First-principles data

Crystal	Symmetry	System	Method	Result	experiment
KBH$_4$	P4$_2$/nmc	-	MS2	theoretical smallest direct gap 6.720 eV	-
TiP$_2$S$_6$	R3	-	EV93	theoretical smallest direct gap 1.535 eV	-
perite (PbBiO$_2$Cl)	-	(110) slab, 20.4 Å thick	HSE06	theoretical smallest direct gap 3.245 eV	PbBiO2Cl (Cmcm): optical gap = 2.45 eV (at an unstated temperature, by diffuse reflectance, on a powder)
Cs2SnCl4Br2	I4/mmm	(100) surface, 3.8 Å film	HSE06	theoretical smallest direct gap 3.932 eV	-
InBN2	I-42d	(110) surface, 7.9 Å film	PBEsol	theoretical smallest direct gap 1.057 eV	-
CuI	P-3m1	2D form, 3 monolayers	SCAN	theoretical smallest direct gap 2.123 eV	bulk CuI (F-43m): band gap = 2.95 eV (298 K)
BiNbO4	C2/c	(010) surface, 11.2 Å film	HSE06	theoretical smallest direct gap 4.024 eV	BiNbO4 (P-1): optical gap = 3.36 eV (at an unstated temperature, by diffuse reflectance, on a polycrystal)
BaHfSe$_3$(001) surface	Cmcm	10.4 Å thick	HSE06	theoretical smallest direct gap 2.115 eV	-
ScBi3S6	P21/m	(010) surface, 7.7 Å film	HSE06	theoretical smallest direct gap 2.039 eV	-
CuIn$_2$PSe$_2$	I-4m2	-	HSE06	theoretical smallest direct gap 0.804 eV	-
MgTi$_3$O$_6$	R-3	-	LDA	theoretical smallest direct gap 0.405 eV	-
Cs$_2$RbAsF$_6$(110) surface	Fm-3m	13.3 Å thick	HSE06	theoretical smallest direct gap 5.177 eV	-
SrHN(001) surface	Cmcm	13.6 Å thick	HSE06	theoretical smallest direct gap 2.348 eV	-
Na4UO5	I4/m	-	HSE06	theoretical smallest direct gap 4.279 eV	-
AgZnGaTe3	Cm	(010) surface, 10.8 Å film	AM05	theoretical smallest direct gap 1.365 eV	-
AgCuF$_6$(11-20) surface	R-3	5.2 Å thick	HISS	theoretical smallest direct gap 2.893 eV; largest spin moment on one atom 0.087 μB	-
alpha-Na$_2$UO$_4$(100) surface	-	5.7 Å thick	r²SCAN+D3(BJ)	theoretical smallest direct gap 2.307 eV	-
K$_4$CdBi$_2$(11-20) surface	R-3m	15.2 Å thick	HSE06	theoretical smallest direct gap 0.607 eV	-
Cd$_3$Zn$_2$SeTe$_4$(010) surface	Imm2	8.8 Å thick	HISS	theoretical smallest direct gap 2.389 eV	-
InAlBP$_3$	Pmn2$_1$	-	HSE06	theoretical smallest direct gap 1.152 eV	-
MgHg$_2$Se$_3$(010) surface	Imm2	12.9 Å thick	r²SCAN+D3(BJ)	theoretical smallest direct gap 1.187 eV	-
MgC$_2$(110) surface	P4$_2$/mnm	13.9 Å thick	MGGAC	theoretical smallest direct gap 3.044 eV	-
W$_2$MoS$_4$Te$_2$	Cm	-	rev-vdW-DF2	theoretical smallest direct gap 1.251 eV	-
SnPtO$_4$(110) surface	I4$_1$md	9.3 Å thick	HSE06	theoretical smallest direct gap 1.955 eV	-
SrSn$_2$Te$_3$(010) surface	Immm	9.6 Å thick	BEEF-vdW	theoretical smallest direct gap 0.949 eV	-
Cs$_2$Cd$_2$OSe$_2$(010) surface	C2/m	8.7 Å thick	HISS+SOC	theoretical smallest direct gap 2.818 eV	-
orthorhombic BeSiN$_2$(010) surface	Pna2$_1$	8.6 Å thick	HSE12s	theoretical smallest direct gap 5.011 eV	-
CsBr$_3$	Pnma	-	WC	theoretical smallest direct gap 2.324 eV	-
ScAlN2	P4/nmm	(001) surface, 8.4 Å film	HSE06	theoretical smallest direct gap 1.911 eV	-
In$_3$SbTe$_2$(10-10) surface	P-3m1	7.5 Å thick	HSE06	theoretical smallest direct gap 0.632 eV	-
K$_2$HOBr(100) surface	P2$_1$/m	12.6 Å thick	r2SCAN	theoretical smallest direct gap 4.043 eV	-
ZrS$_2$(001) surface	Fd-3m	10.3 Å thick	HSE06	theoretical smallest direct gap 1.532 eV	-